Simulation summary

According to EAM (force field), Ag8Cu7Al in P3m1 has a bulk modulus K of 111 GPa.
According to MACE-MPA-0 (machine-learned potential), Cu2InScO4 in P2/m has a bulk modulus K of 120 GPa.
According to SevenNet-0+D3(BJ) (machine-learned potential), KLiTa₂O₆ in Pmm2 has a bulk modulus K of 164 GPa.
At the GFN1-xTB (tight binding) level, ordered Ga₀.₅Al₀.₅P in R3m shows a bulk modulus K of 69 GPa.
Experimentally, InAs (F-43m) has a bulk modulus of 58 GPa (300 K). At the DFT (PBEsol) level, ZB indium(III) arsenide shows a bulk modulus K of 56 GPa.
Measurements on Nb (Im-3m) find a bulk modulus of 173.03 GPa (single crystal, from measured elastic constants). At the AM05 level, body-centered cubic niobium metal shows a bulk modulus K of 186 GPa.
At the DFT (PBE) level, Li₂Sr₂PAs in Pmm2 shows a bulk modulus K of 40 GPa.
Measurements on GaAs (cubic, F-43m) find a bulk modulus of 75 GPa. At the DFT-LDA level, wurtzite gallium(III) arsenide shows a bulk modulus K of 76 GPa.
At the rVV10 level, B₃N₂P in P6₃/mmc shows a bulk modulus K of 97 GPa.
According to DFT (PBEsol), Cs₂Pb₂Br₃I₃ in Cmmm has a bulk modulus K of 18 GPa.
In experiments on TiN (Fm-3m), the bulk modulus is 277 GPa. At the r2SCAN+rVV10 level, rock-salt TiN in Fm-3m shows a bulk modulus K of 301 GPa.
Experimentally, unstrained CoTi (Pm-3m) has a bulk modulus of 154 GPa. At the DFT (PBE) level, CoTi in Pm-3m (constrained to the CoFe lattice) shows a bulk modulus K of 279 GPa.